* beta-CoAl, neutral Al vacancy (V_Al), 32-atom supercell: LDA D(E) averaged from about 0.4 eV below to about 0.4 eV above EF 0.423 states/eV per atom
* BaCa2F6 (space group #71): PBE+D3 electron effective mass 0.53 m0
* HfSi4C5(100) surface (space group #82), 3.5 Å thick: LDA (remark: doubtful: it includes the strain energy of another functional's geometry) E_surf 2.76 J/m^2
* CaMnSn (space group P4/nmm), (100) surface, 6.7 Å film: GGA-PBEsol (remark: not the ground state) E_surf 0.96 J/m^2
* KCO2 (space group #55): GGA-PBE cell parameter a 6.202 Å, lattice parameter b 11.06 Å, lattice parameter c 3.499 Å, density 2.300 g/cm^3, average nearest-neighbour interatomic distance 1.662 Å, minimum interatomic distance 1.264 Å; vs experimental value: a = 6.116, b = 10.912, c = 3.44 Å (diffraction, on the paper's own axes)
* TaWMo(010) surface (space group #42), 4.5 Å thick: GGA-PBEsol D(E) averaged from about 0.2 eV below to about 0.2 eV above EF 1.117 states/eV per atom
* WVS4 (space group #12), free-standing 2D crystal, 1 monolayer: optB88-vdW (remark: doubtful: it includes the strain energy of another functional's geometry) formation energy from the elements -1.00 eV atom⁻¹
* beta-Ge3N4 (space group #176), substitutional Bi impurity at the Ge site (Bi_Ge), 1 out of 12: r²SCAN (remark: doubtful) total magnetization of the cell 0.499 Bohr magnetons, largest local spin magnetic moment μ_spin 0.097 Bohr magnetons
* Si2CGe (space group #186), substitutional N impurity at the C site (N_C), 1 out of 8: PET-OMAD-S (machine-learned potential) (remark: doubtful: the cell isn't fully relaxed) substitution energy E_sub -0.06 eV
* rhombohedral BiFeO3 (space group #161): GGA-PBE computed largest eigenvalue gap in the neighborhood of the Fermi level 1.082 eV, computed ε(lowest unoccupied) − ε(highest occupied) 1.082 eV
* TiO2 (space group #181), substitutional F impurity at the O site (F_O), doped with 5.56% fluorine: r²SCAN cell parameter a 5.714 Å, lattice parameter c 6.295 Å, average distance from the impurity site to the 2 nearest atoms 1.941 Å, ΔV/V (per-atom volumes) 0.937 %
* BiBr3 (space group #162), free-standing 2D crystal, 2-layer slab: PBE+D3(BJ) electron affinity 4.28 eV
* WNi4 (space group I4/m): revPBE computed Eg 0.00 eV
* YMgBiSb (space group P4/nmm): GGA-PBE (remark: doubtful) D(E) averaged from about 0.4 eV below to about 0.4 eV above EF 0.484 states/eV per atom
* ordered LiGa0.5Al0.5O2 (space group #12): GGA-PBE computed direct band gap 4.753 eV
* CoAuZn2(110) surface (space group #123), 6.6 Å thick: GGA-PBE E_surf 1.07 J/m^2
* WMo2 (space group #164): r²SCAN D(E) averaged from about 0.2 eV below to about 0.2 eV above EF 0.495 states/eV per atom, avg. Fermi velocity vF 8.231 10⁵ m/s
* Ni6TlAlN2 (space group P4/mmm): r²SCAN bulk modulus B0 202 GPa
* MoSeS (space group C2/m), sheet, 2 layers: HSE06@PBE electron affinity 3.73 eV
* Cs3Rb3Cl3IBr2 (space group #35): GGA-PBE electron effective mass 0.33 m0
* TiTaAl4(010) surface (space group #38), 5.9 Å thick: GGA-PBEsol D(E) averaged from about 0.2 eV below to about 0.2 eV above EF 0.616 states/eV per atom
* TiPdSi2 (space group Pmc21): GGA-PBE volume per atom 15.0 A^3/atom
* BiSbTe2 (space group #156), substitutional Pb impurity at the Sb site (Pb_Sb) (site 3 of 3), 1 out of 9: PBE+D3(BJ) (remark: doubtful) substitution energy E_sub 0.39 eV
* CoNiSi4 (space group Pmmn), (100) surface, 7.5 Å film: r²SCAN (remark: doubtful: it includes the strain energy of another functional's geometry) E_surf 1.72 J/m^2